Computed values

| Compound | Space group | System | Functional | Remark | Result | measured |
|---|---|---|---|---|---|---|
| Mo1 Nb4 | I4/m | under biaxial strain of -0.5% in the (001) plane | DFT-PBEsol | - | minimum optical phonon frequency ω_min at the Γ point (imaginary modes negative) 166.8 cm⁻¹ | - |
| B1 Ba1 Ir2 P1 | I4mm | - | DFT-HSE06 | - | formation energy from the elements -0.83 eV per atom | - |
| rock salt sodium bromide | - | - | PET-OMAD-S+D3(BJ) (machine-learned potential) | - | average volume per atom 24.5 Å^3/atom | volume 26.64 Å³/atom (diffraction) |
| BaSrAu4Ag2Zn4 | C2/m | at 6 GPa | DFT-HSE06 | - | D(E) averaged from about 0.4 eV below to about 0.4 eV above EF 0.288 states/eV per atom | - |
| Br6 Cd1 Cs1 Sc1 | P312 | - | DFT-r2SCAN | - | formation energy from the elements -1.82 eV per atom | - |
| Bi2 Ga1 In1 | R3m | - | SevenNet-l3i5 (machine-learned potential) | - | average volume per atom 36.6 Å^3/atom | - |
| Hg4 S1 Se1 Te2 | Amm2 | - | r2SCAN0 | - | average volume per atom 30.8 Å^3/atom | - |
| Ge3 N8 Sn3 | R-3m | - | PET-MAD-S 1.6 (machine-learned potential) | - | C44 108.5 GPa; Poisson's ratio (Voigt–Reuss–Hill average) 0.254; theoretical Vickers hardness (Hv, empirical model) 18.00 GPa; longitudinal sound speed in the polycrystalline material 7.156 km s⁻¹; isotropic aggregate VS 4.109 km s⁻¹; θD from the mean sound velocity 601.6 K | - |
| Ag1 Cd1 Y2 | P4/mmm | under biaxial strain of -1.2% in the (001) plane | HISS | - | average volume per atom 25.1 Å^3/atom | - |
| Ag4 Ba1 Sr1 | Immm | - | PET-OMat-S (machine-learned potential) | - | isotropic shear modulus μ (Hill approximation) 13.85 GPa; polycrystalline Young's modulus (Hill) 36.42 GPa; Poisson's ratio (Voigt–Reuss–Hill average) 0.315; longitudinal sound speed in the polycrystalline material 2.865 km s⁻¹; isotropic aggregate VS 1.490 km s⁻¹; θD from the mean sound velocity 161.4 K | - |
| Cr3Si-type Nb3Sb | - | under biaxial strain of +1.2% in the (110) plane | DFT-r2SCAN | - | ρ_calc 8.910 g cm⁻³; average nearest-neighbour interatomic distance 2.722 Å; shortest Nb nearest-neighbour distance 2.636 Å; maximum distance from Nb to its first-shell neighbors 3.277 Å; strain along the (110) plane normal -1.018 % | unstrained Nb3Sb (β-W, Pm-3n): density 9.126 g/cm³ |
| NiCuTe | F-43m | -2% biaxial strain in the (001) plane | DFT-HSE06 | doubtful: the k-mesh, or the interpolation on it, may be too coarse | minimum optical phonon frequency ω_min at the Γ point (imaginary modes negative) 113.3 cm⁻¹ | - |
| As2 Nb1 Sn2 Ti1 | P4mm | - | SevenNet-0 (machine-learned potential) | - | bulk modulus B0 112 GPa | - |
| BeHgZn2S4 | R3m | +1.5% uniaxial strain along [1-100] | DFT-PBEsol | - | minimum optical phonon frequency ω_min at the Γ point (imaginary modes negative) 29.12 cm⁻¹ | - |
| Cd1 Cs1 Na1 Se2 | I-4m2 | - | r2SCAN+D3(BJ) | - | CBM effective mass 0.22 m₀ | - |
| Ga3Al2Bi5 | C2 | - | DFT-r2SCAN | - | formation energy from the elements -0.01 eV per atom | - |
| B19 TiAu | Pmma | under biaxial strain of -2% in the (100) plane | DFT (LDA) | doubtful | strain energy 13.30 meV atom⁻¹; average in-plane normal stress (+ tensile, − compressive) -6.682 GPa | - |
| KRhF6 | R-3 | at 5 GPa | DFT-PBEsol | - | average volume per atom 12.4 Å^3/atom | - |
| F1 In1 Se1 | P6_3mc | - | RPA@r2SCAN | - | formation energy from the elements -1.43 eV per atom | - |
| Nb1 Sn1 Zr1 | I4/mmm | under biaxial strain of +2% in the (110) plane | MS0 | - | average volume per atom 21.6 Å^3/atom | - |
| Ag1 Pt1 Sc1 Zn1 | F-43m | - | DFT (LDA) | - | minimum optical phonon frequency ω_min at the Γ point (imaginary modes negative) 102.8 cm⁻¹ | - |
| C5 Ge1 Si6 | P31m | sheared by +3% between the [1-100] and [0001] axes | DFT-HSE06 | - | minimum optical phonon frequency ω_min at the Γ point (imaginary modes negative) 188.6 cm⁻¹ | - |
| SiN2 | Pa-3 | +2% uniaxial strain along [111] | r2SCAN+D3(BJ) | - | strain energy 7.905 meV atom⁻¹; stress along the uniaxial loading direction (positive for tension) 17.36 GPa | - |
| BaGaH5 | F-43m | - | PBEsol+D3 | - | average volume per atom 11.2 Å^3/atom | - |
| As2 Bi4 Se3 | P-3m1 | [1-100] axis strained uniaxially by -2% | SevenNet-l3i5+D3(BJ) (machine-learned potential) | - | minimum optical phonon frequency ω_min at the Γ point (imaginary modes negative) 29.24 cm⁻¹ | - |
| B2 Cu2 Mg1 | I4/mmm | - | DFT-r2SCAN | - | electrical resistivity at 300 K 15.7 micro-ohm cm | - |
| C6 Cr1 Si2 W3 | P3m1 | - | DFT-r2SCAN | - | ρ_calc 8.591 g cm⁻³; average nearest-neighbour interatomic distance 1.956 Å; cell parameter a 3.123 Å; c 16.74 Å; mean distance between the chromium site and the 4 closest atoms 1.962 Å | - |
| Cd1 Cs1 Li1 Te2 | I-4m2 | - | WC | - | average volume per atom 32.7 Å^3/atom | - |
| PtSeSO8 | Cm | +0.8% biaxial strain in the (010) plane | PET-OMat-S+D3(BJ) (machine-learned potential) | without LO-TO splitting | ω_max(Γ) 1267 cm⁻¹ | - |
| Ca2 Ir1 Ni1 O6 | I4/m | - | DFT-PBEsol | - | ρ_calc 6.557 g cm⁻³; average nearest-neighbour interatomic distance 2.006 Å; cell parameter a 5.169 Å; c 8.097 Å; mean distance between the calcium site and the 12 closest atoms 2.700 Å | - |
| Pb2InTaO6 (lead indium tantalate) | P4/mmm | - | DFT-PBEsol | without LO-TO splitting | ω_max(Γ) 766 cm⁻¹ | - |
| ThCdNAs | R-3m | - | DFT-r2SCAN | - | minimum optical phonon frequency ω_min at the Γ point (imaginary modes negative) 61.36 cm⁻¹ | - |